First-principles data

Compound	Symmetry	Case	experiment	Functional	Remark	Result
TaOI2Cl	C2/m, no. 12	-	-	r²SCAN+rVV10	-	density ρ 5.60 g/cc; energy relative to the most stable decomposition products 9 meV/atom; cohesive energy (E_coh) 4.61 eV atom⁻¹
Cu3(PO4)2	P21/c, no. 14	-	Cu3(PO4)2 (P-1): ordered moment = 0.68 μB (for Cu)	DFT-HSE06	-	highest magnetic moment on any atom 0.79 Bohr magnetons; spontaneous magnetization 0.00 T; E(lowest non-FM order) − E(FM) -2 meV per magnetic atom
HfIrSiTe6	P21/m, no. 11	-	-	r²SCAN+rVV10	-	magnetic moment 0.00 μ_B/atom
Zn3O2Te	P1, no. 1	ISPIN = 1	-	r²SCAN+rVV10	-	density ρ 5.75 g/cc; cohesive energy (E_coh) 3.44 eV atom⁻¹
Zr2Zn2Sn	Cmmm, no. 65	-	-	DFT-r2SCAN	-	magnetic moment 0.00 μ_B/atom
MnPdPt	Pmm2, no. 25	-	-	DFT-r2SCAN	the magnetic order is undecided	magnetic moment 0.00 μ_B/atom
Al2RhO5	C2/c, no. 15	-	-	DFT-r2SCAN	-	mean atomic volume 9.2 Å³ per atom
Ni5Pd10B2	I4/m, no. 87	-	-	a learned potential, on a structure that the potential relaxed and DFT didn't	-	volume of the MLFF-optimized structure without DFT optimization 12.79 Å³ per atom; formation energy from a machine-learning potential on its own relaxed structure without DFT relaxation -0.101 eV atom⁻¹; machine-learned force field energy above the hull of competing phases (MLFF-optimised geometry, not optimised by DFT) 60 meV/atom
RbTlBr4	I41/a	-	-	DFT-r2SCAN	-	high-frequency dielectric constant ε∞ (r2SCAN) 3.30
CaRuSiSe5	P21, no. 4	-	-	DFT-r2SCAN	-	mean atomic volume 23.7 Å³ per atom
Nb2Fe3Al	P63/mmc, no. 194	-	-	DFT-r2SCAN	-	shear modulus G 90 GPa; modulus of elasticity 228 GPa
Ni2HfO4	Cmmm, no. 65	-	-	r²SCAN+U	-	mean atomic volume 11.3 Å³ per atom
Ti15Mn8Co8Ga	I4mm, no. 107	-	-	DFT-r2SCAN	-	E_f -0.28 eV atom⁻¹
Mg2Ti(CN2)N2	C2/m	-	-	r²SCAN+rVV10	-	E_f -0.96 eV atom⁻¹
Ti3Ta3Mn6Ge5Si	Pm	-	-	DFT-r2SCAN	-	mean atomic volume 15.0 Å³ per atom
MgAlBO4	Pnma, no. 62	-	-	DFT-r2SCAN	-	bulk elastic modulus 180 GPa